Calculated properties

PBEsol+D3(BJ) predicts that a neutral missing germanium atom in α-quartz germanium dioxide (27-atom cell) has a total spin magnetic moment of the cell of 4 μ_B and a largest atomic spin magnetic moment of 0.997 μ_B.

PBEsol gives an aluminum substitutional on silicon (site 4 of 5) in monoclinic ordered Ge0.5Si2.5N4 [#6] (10% Al) (remark: doubtful: the moment doesn't fit the electron count, so bands are partly filled on this k-mesh) a total spin magnetic moment of the cell of 0.518 μ_B and a largest atomic spin magnetic moment of 0.106 μ_B.

PET-OMAD-S+D3(BJ) (machine-learned potential) predicts that a freestanding sheet of HfSn3Se8 (remark: doubtful: the cell and its end members may not have kept one structure) has an alloy formation energy referenced to the corresponding SnSe2 and HfSe2 sheets of 29.77 meV atom⁻¹.

PBE gives a neutral Zr vacancy (next to 6 N) in Hf3Zr3CN5 [P2/m] (24-atom cell, from the pure elements) (remark: doubtful: it includes the strain energy of another functional's geometry) a formation energy E_f of 2.5 eV.

PBEsol predicts that orthorhombic ordered TlSe0.25S0.75 [#42] has a ΔH_f of -0.2 eV atom⁻¹.

PBEsol gives a neutral Zn vacancy in ZnO [F-43m] (32-atom cell, O-rich) a formation energy E_f of 2.5 eV.

EAM (force field) gives a neutral native aluminum interstitial in hcp aluminum [#194] (72-atom cell, from the pure elements) a formation energy E_f of 1.9 eV.

PBEsol predicts that a (100)-oriented monoclinic NiCu surface [#12] (6.2 Å film) has a density of states within about 0.2 eV of the Fermi energy of 1.075 states/eV per atom, a spin polarization around the Fermi energy of -56.08 % and a largest atomic spin magnetic moment of 0.478 μ_B.

PBEsol+D3 gives a neutral missing gallium atom (site 7 of 7) in triclinic ordered In0.125Ga0.875As [#1] (32-atom cell) (remark: doubtful) a total spin magnetic moment of the cell of 0.094 μ_B and a largest atomic spin magnetic moment of 0.018 μ_B.

PBE predicts that a tin substitutional on bismuth in tetragonal Au4PbBi [#119] (under -0.8% of biaxial strain in the (001) plane, 1 in 4) has a density of states within about 0.4 eV of the Fermi energy of 0.340 states/eV per atom.

r2SCAN+D4 predicts that trigonal CdZn5Se6 [#156] has a cell volume per atom of 23 Å^3/atom.

LDA (VWN) predicts that tetragonal LiCoAs [#129] has a theoretical E_g of 0.0 eV.

PBE+D3(BJ) predicts that a freestanding sheet of monoclinic Hf3TiSSe7 [#8] (2 layers) has an average nearest-neighbor distance of 2.552 angstrom, a thickness d from the bottommost to the topmost atom of 9.246 angstrom and a mean spacing of neighbouring layers of 6.027 angstrom.

LDA predicts that the (11-20) surface of Ge2STe [R3m] (10.0 Å film) has an E_surf of 0.5 J/m^2.

r²SCAN gives neutral hydrogen at an interstitial site in tetragonal ThGeSe [#139] (30-atom cell, from the pure elements) (remark: doubtful: the cells may differ in a second way, such as a distortion that only some of them made, so their differences needn't come from the stated change) a formation energy E_f of 0.4 eV.

Stillinger-Weber (force field) gives orthorhombic Cd3ZnHgSeTe4 [#21] a cell volume per atom of 31 Å^3/atom.

PBE predicts that the (11-20) surface of wurtzite CdS [P63mc] (4.2 Å film) has an ionization potential (IP) of 6.2 eV. When CdS (P63mc) is measured, the ionisation energy is 7.26 eV (photoemission).

PBE+D3(BJ) gives a freestanding sheet of monoclinic ordered Hf0.5Ti0.5S2 [#10] (3 layers) a CBM depth below vacuum of 5.7 eV.

PBE+D3(BJ) predicts that a freestanding sheet of monoclinic TaWSe4 [#12] (1 layer) has a cleaving energy of 0.6 J/m^2.

PBE predicts that a (110)-oriented tetragonal Nb4TiN5 surface [#139] (4.4 Å film) has an average nearest-neighbor distance of 2.137 angstrom, a height difference between the highest and lowest nuclei in the film of 2.442 angstrom and a shortest interatomic contact of 2.022 angstrom.

PET-MAD-S 1.6 (machine-learned potential) predicts that a (001)-oriented cubic sodium hexafluorophosphate surface [#225] (3.9 Å film) has an E_surf of 0.2 J/m^2.

r²SCAN gives rhombohedral In5Al2As5Sb2 [#160] an a-axis lattice constant of 4.330 angstrom and a c-axis lattice parameter of 74.26 angstrom.

PBE gives CdHg2SeTe2 [P3m1] a cell volume per atom of 34 Å^3/atom.

PET-OMat-S (machine-learned potential) gives an indium substitutional on lead in rhombohedral MgAu2PbSn2 [#160] (1 in 4) a substitution energy of -0.2 eV.